{"compound": "Co6GeSi5", "space_group": "Pmm2", "method": "LAK", "net moment [μB per atom]": 0.34}
{"compound": "CuRhAl2", "space_group": "P4/mmm", "system": "P = 12 GPa", "method": "DFT-LDA", "density of states within about 0.2 eV of the Fermi level [states/eV per atom]": 0.268, "mean Fermi velocity [10⁵ m/s]": 7.727}
{"compound": "GaAl2Sb3", "space_group": "P3m1", "system": "uniaxially strained by +2.4% along [0001], zero transverse strain", "method": "DFT (PBE)", "lowest optical phonon at the zone centre (negative if imaginary) [cm⁻¹]": 44.36}
{"compound": "B3As2Sb", "space_group": "Imm2", "method": "revPBE+D3(BJ)", "calculated smallest direct gap [eV]": 1.434}
{"compound": "NiCo2Se4", "space_group": "Fd-3m", "method": "DFT (PBEsol)", "volume [Å³ per atom]": 16.4}
{"compound": "Heusler FeCo2Ge", "space_group": "Fm-3m", "method": "WC", "net moment [μB per atom]": 1.32, "experiment": "saturation moment per atom = 1.42 μB (polycrystal, saturation magnetisation at 5 K)"}
{"compound": "wurtzite CdS", "space_group": "P63mc", "method": "DFT (PBEsol)", "calculated band gap [eV]": 0.97, "experiment": "band gap = 2.42 eV (bulk)"}
{"compound": "Mg3CdZn2O6", "space_group": "P3m1", "system": "-0.5% uniaxial strain along [11-20]", "method": "DFT (PBE)", "volume [Å³ per atom]": 13.0}
{"compound": "CuInO2", "space_group": "P4mm", "method": "DFT (PBE)", "lattice constant a [Å]": 4.002, "lattice constant c [Å]": 3.295, "density [g/cm³]": 6.621, "mean distance to the nearest neighbour [Å]": 2.077, "shortest distance from Cu to another atom [Å]": 2.015}
{"compound": "Gd4ZrNiBi9", "space_group": "P2/c", "method": "PBE+U", "lattice constant a [Å]": 9.724, "lattice constant b [Å]": 9.217, "lattice constant c [Å]": 13.75, "β of the conventional cell [°]": 135.0}
{"compound": "SnGeSi2O8", "space_group": "P2/m", "system": "-1.2% isotropic strain within the (001) plane", "method": "rigid-ion Morse (force field)", "energy relative to the unstrained cell [meV/atom]": 4.071, "mean in-plane stress, positive in tension [GPa]": -5.817}
{"compound": "rhombohedral perovskite KNbO3", "method": "PET-MAD-S 1.6 (machine-learned potential)", "remark": "without LO-TO splitting", "top optical phonon [cm⁻¹]": 569, "experiment": "highest zone-centre phonon = 600 cm⁻¹ (A1(TO) frequency)"}
{"compound": "Nb2MoReSeS7", "system": "atomically thin sheet, isotropic in-plane strain of +3%", "method": "DFT (PBEsol)", "density of states within about 0.2 eV of the Fermi level [states/eV per atom]": 0.233, "energy relative to the unstrained cell [meV/atom]": 24.31, "mean in-plane stress, positive in tension [N/m]": 4.166}
{"compound": "ZrSiO4", "space_group": "F-43m", "system": "constrained to the GeSiO4 lattice", "method": "DFT (PBEsol)", "mean distance to the nearest neighbour [Å]": 1.569, "mean distance from the Zr site to its 4 nearest neighbours [Å]": 1.806}
{"compound": "TaNbCN", "space_group": "P3m1", "system": "[0001] axis strained uniaxially by +1.5%", "method": "LDA (VWN)", "density of states within about 0.2 eV of the Fermi level [states/eV per atom]": 0.584, "mean Fermi velocity [10⁵ m/s]": 3.793}
{"compound": "GeFe2O4", "space_group": "Fd-3m", "system": "[111] axis strained uniaxially by +0.8%", "method": "DFT (PBE)", "lattice constant a [Å]": 8.458, "density [g/cm³]": 5.453, "mean distance to the nearest neighbour [Å]": 1.897, "shortest distance from O to its first shell of neighbours [Å]": 1.804, "longest distance from O to its first shell of neighbours [Å]": 1.804, "mean transverse strain [%]": -0.314, "experiment": "unstrained GeFe2O4 (spinel, Fd-3m): a = 8.411 Å (normal spinel), density = 5.55 g/cm³"}